Computed values

| compound | space group | theory | remark | cell volume per atom [Å³/atom] | observed |
|---|---|---|---|---|---|
| Pd2ZrGa | Fm-3m | revTPSS | - | 16.2 | - |
| ErFeO3 orthoferrite | - | hybrid DFT (HSE06) | - | 11.0 | volume 11.15 Å³/atom (diffraction) |
| HoB2 | P6/mmm | DFT (PBEsol) | - | 11.6 | volume 11.85 Å³/atom (diffraction) |
| A15 Cr3Si | - | HSEsol | - | 14.0 | volume 11.81 Å³/atom (diffraction) |
| tetragonal AgAlTe2 | #122 | RPBE | - | 32.7 | volume 29.31 Å³/atom (diffraction) |
| orthorhombic BiPS4 | #73 | OFR2 | - | 23.7 | volume 24.13 Å³/atom (diffraction) |
| defect chalcopyrite HgIn2Te4 | - | DFT-LDA | - | 33.1 | volume 33.81 Å³/atom (diffraction) |
| monticellite (CaMgO4Si) | #62 | r2SCAN, at 300 K with vibrations | - | 12.3 | volume 12.24 Å³/atom (diffraction) |
| orthorhombic BaFe2Se3 | #62 | DFT (r2SCAN) | - | 25.4 | volume 24.50 Å³/atom (5 K, diffraction) |
| rhombohedral NiS | - | vdW-DF3-opt2 | - | 13.6 | volume 13.96 Å³/atom (diffraction) |
| D03 Mn3Si | - | r2SCAN+D3 | - | 11.1 | volume 11.67 Å³/atom (diffraction) |
| orthorhombic Sb2Se3 | - | r2SCAN-L | - | 29.5 | volume 26.92 Å³/atom (diffraction) |
| orthorhombic CMo2 | - | AM05 | - | 12.1 | - |
| hexagonal Er | #194 | B3LYP | - | 31.9 | volume 30.50 Å³/atom (43 K, diffraction) |
| monazite-type LaO4V | - | B3LYP | - | 14.4 | volume 13.90 Å³/atom (293 K, diffraction) |
| cubic Na3Si17 | #227 | BLYP | - | 21.1 | - |
| triclinic K2Mn(SO4)2·2H2O | #2 | r2SCAN+D4 | - | 11.6 | volume 11.94 Å³/atom (diffraction) |
| AgCl6Cs2Sb double perovskite | - | MS2 | - | 30.8 | volume 30.32 Å³/atom (213 K, diffraction) |
| half-Heusler BiLuPt | #216 | r2SCAN+rVV10 | - | 23.9 | - |
| hexagonal GaTi2 | #194 | revPBE | - | 16.5 | volume 16.15 Å³/atom (diffraction) |
| HgCl | I4/mmm | revPBE | it relaxed far from the starting structure | 43.3 | volume 27.35 Å³/atom (diffraction) |
| tetragonal As2GeMn | #122 | AM05 | - | 22.6 | - |
| Ni2HfGa | Fm-3m | vdW-DF2 | - | 15.1 | volume 13.81 Å³/atom (diffraction) |
| chalcostibite CuS2Sb | - | revPBE+D3 | - | 19.6 | volume 20.69 Å³/atom (diffraction) |